DFT results

LuTaO4 (P2/c), (001) surface, 10.5 Å film; DFT (PBE); calculated lowest direct bandgap 3.601 eV
monoclinic ordered Ga0.75Al0.25P0.75As0.25 (Cm, no. 8); HSE06@PBE; calculated lowest direct bandgap 2.101 eV
CdZnS2 (P3m1), (11-20) surface, 8.0 Å film; HSE06@PBE; calculated lowest direct bandgap 3.071 eV
wurtzite CdTe (P63mc); revPBE+D3(BJ); calculated lowest direct bandgap 0.667 eV; vs measured: CdTe (P63mc): band gap 1.47 eV (film, UV-Vis absorption)
monoclinic CdTiCl6 (C2, no. 5), two-dimensional structure, 2L; DFT-LDA; calculated lowest direct bandgap 1.898 eV
monoclinic Ag3SnP7 (P21/m, no. 11); DFT-LDA (remark: doubtful); calculated lowest direct bandgap 0.564 eV
monoclinic aluminum orthoniobate (100) surface, t_film = 17.4 Å; DFT (PBEsol); calculated lowest direct bandgap 3.314 eV
β-trisilicon tetranitride (P63/m, no. 176); HSE03; calculated lowest direct bandgap 5.720 eV; vs measured: Si3N4 (Fd-3m): band gap 4.85 eV (powder, soft X-ray emission and absorption)
trigonal ordered ZnS0.75Se0.25 (11-20) surface (P3m1, no. 156), t_film = 9.5 Å; HSE06@PBE; calculated lowest direct bandgap 3.561 eV
calcia, thin (001)-oriented layer, t ≈ 14 Å, outermost Ca atoms replaced with Mg; DFT (PBE); calculated lowest direct bandgap 3.080 eV
rhombohedral LaYGeI2 (R3m, no. 160), two-dimensional structure, 1 monolayer; HSE06 hybrid DFT; calculated lowest direct bandgap 0.919 eV
Mg2SnS3 (Immm); HSE06 hybrid DFT; calculated lowest direct bandgap 1.566 eV
monoclinic ordered MoSSe0.5Te0.5 (Cm, no. 8); HSE06@PBE; calculated lowest direct bandgap 1.780 eV
Sn2F3I (Cmcm), (110) surface, 8.1 Å film; HSE06@PBE; calculated lowest direct bandgap 3.497 eV
monoclinic ordered W0.5Mo0.5Te2 (Cm, no. 8); HSE06@PBE; calculated lowest direct bandgap 1.393 eV
monoclinic W2MoS6 (Cm, no. 8), two-dimensional structure, 2L; DFT (PBEsol); calculated lowest direct bandgap 1.645 eV
monoclinic Tl2Ti2AsPSe10 (Cm, no. 8), two-dimensional structure, 1 monolayer; HSE06 hybrid DFT; calculated lowest direct bandgap 1.834 eV
tetragonal ordered K0.4Na0.6Cl (100) surface (I4/mmm, no. 139), t_film = 4.2 Å; PBE+D3; calculated lowest direct bandgap 4.566 eV
MgSiN2 (P3m1), (11-20) surface, 6.2 Å film; HSE06@PBE; calculated lowest direct bandgap 3.127 eV; vs measured: MgSiN2 (Pna21): smallest direct gap 6.35 eV (film, optical transmittance)
BN (P-6m2), sheet, 1 layer; DFT-LDA; calculated lowest direct bandgap 4.529 eV; vs measured: BN (hexagonal (layered), P63/mmc): smallest direct gap 6.42 eV (film, 300 K, photocurrent excitation spectroscopy)
rhombohedral indium(II) selenide (R3m, no. 160), two-dimensional structure, 2L; HSE06@PBE; calculated lowest direct bandgap 1.741 eV; vs measured: bulk InSe (rhombohedral, R3m): smallest direct gap 1.35 eV
stishovite (silicon(IV) oxide) (P42/mnm, no. 136), (100) slab, t_film = 6.3 Å; DFT-LDA; calculated lowest direct bandgap 4.542 eV; vs measured: bulk SiO2 (P42/mnm): optical gap 8.75 eV (single crystal, 290 K, optical absorption threshold)
HfZrO3Te (Pmm2), sheet, 2 layers; PBE+D3(BJ); calculated lowest direct bandgap 1.336 eV
InS (P63/mmc), sheet, 3 layers; HSE06 hybrid DFT; calculated lowest direct bandgap 2.086 eV; vs measured: bulk InS (orthorhombic, Pnnm): smallest direct gap 2.58 eV (single crystal, 10 K, optical absorption)
trigonal ordered GaSe0.5S0.5 (P3m1, no. 156), two-dimensional structure, 2L; PBE+D3(BJ); calculated lowest direct bandgap 1.825 eV
alpha-GeSe (Pnma), sheet, 3 layers; DFT (PBE); calculated lowest direct bandgap 0.891 eV; vs measured: GeSe (Pnma): smallest direct gap 1.52 eV (nanostructure, 4 layers, diffuse reflectance)
rhombohedral Sb2STe2 (R3m, no. 160), two-dimensional structure, 2L; PBE+D3(BJ); calculated lowest direct bandgap 0.355 eV
monoclinic Sc2AlN3 (010) surface (C2/c, no. 15), t_film = 13.9 Å; DFT (PBEsol); calculated lowest direct bandgap 0.696 eV
ZB indium monophosphide (110) surface, t_film = 12.6 Å; PBE+D3(BJ); calculated lowest direct bandgap 1.001 eV; vs measured: bulk InP (sphalerite, F-43m): band gap 1.3 eV
vacancy-ordered double perovskite Cs2PbCl6 (Fm-3m), (110) surface, 3.8 Å film; HSE06@PBE; calculated lowest direct bandgap 2.913 eV
2H-gallium monosulfide, two-dimensional structure, 4L; HSE06 hybrid DFT; calculated lowest direct bandgap 2.833 eV; vs measured: bulk GaS (P63/mmc): smallest direct gap 3.05 eV
rhombohedral CdInAlO4 (11-20) surface (R3m, no. 160), t_film = 6.7 Å; DFT (PBEsol); calculated lowest direct bandgap 1.268 eV